First-principles data

PBEsol run on Sr₂TiNbO₆ (strontium titanium niobium oxide) in P4/mmm, +2.4% uniaxial strain along [110] finished: DOS near EF (about ±0.2 eV) = 0.194 states/eV per atom, strain energy per atom = 5.093 meV atom⁻¹, applied uniaxial stress (σ > 0 for tension) = 5.694 GPa
RPBE run on VWC in Pmn21, -1.6% uniaxial strain along [100] finished: DOS near EF (about ±0.2 eV) = 0.540 states/eV per atom
PBE run on platinum(IV) sulfide, two-dimensional crystal (remark: doubtful) finished: direction-averaged hole mass mh (harmonic mean) = 0.780 mₑ
r²SCAN+rVV10 run on ScPb₂TaO₆ (scandium lead tantalum oxide) in Pmm2 finished: calculated smallest direct gap = 3.197 eV
PBEsol run on Sr2HfSnO6 in C2/m, at 8 GPa finished: calculated smallest direct gap = 4.578 eV
r2SCAN run on WAsBr, sheet finished: calculated E_gap = 0.00 eV
PBEsol run on intermetallic Li₁₃Sn₅ in P3̄m1, +0.8% uniaxial strain along [1-100] finished: cell volume per atom = 17.6 Å^3/atom; vs experiment: unstrained Li13Sn5 (P-3m1): volume = 18.20 Å³/atom (diffraction)
PBE+D3(BJ) run on indium(III) phosphide, +3.6% shear strain between [110] and [001] finished: calculated smallest direct gap = 0.418 eV; vs experiment: unstrained InP (F-43m): band gap = 1.35 eV (300 K)
PBE run on InGaSbBi in R3m (remark: doubtful: it includes the strain energy of another functional's geometry) finished: enthalpy of formation = 0.00 eV/atom
PW91 run on strontium titanium oxide in R3m finished: calculated smallest direct gap = 2.369 eV; vs experiment: SrTiO3 (cubic perovskite): smallest direct gap = 3.75 eV (Γ-Γ)
LDA run on SiZr₅N₆ in C2/m finished: DOS near EF (about ±0.4 eV) = 0.278 states/eV per atom
SevenNet-0 (machine-learned potential) run on Ge6SiC5 in Cm (remark: doubtful: it relaxed to a cell whose proportions differ from the given one's by over 8%; without LO-TO splitting) finished: ω_max(Γ) = 984 cm-1